HSE06 run on InGaZnO4 in Cmcm, Si substituting for Ga, 1 in 4 finished: computed largest gap near EF = 2.389 eV, computed HOMO-LUMO energy gap ΔEHL = 0.000 eV [experiment: undoped InGaZnO4 (R-3m): band gap 3.27 eV (powder, optical gap)]
PBEsol run on 21R-SiC in R3m, No. 160, point defect N(C) (site 3 of 7), 14.3% N substitution finished: computed largest gap near EF = 1.048 eV, computed HOMO-LUMO energy gap ΔEHL = 0.000 eV [experiment: undoped SiC (21R, R3m): band gap 2.86 eV (exciton energy gap, at 4.2 or 6 K)]
r2SCAN+SOC run on ordered Mg0.25Cd0.375Zn0.375S in Pm, No. 6, neutral point defect V(Cd) (site 2 of 3), periodic cell with 32 atoms finished: computed largest gap near EF = 2.354 eV, computed HOMO-LUMO energy gap ΔEHL = 0.000 eV
HSE06 run on pyrochlore Ca2Ta2O7 finished: computed largest gap near EF = 3.688 eV, computed HOMO-LUMO energy gap ΔEHL = 3.688 eV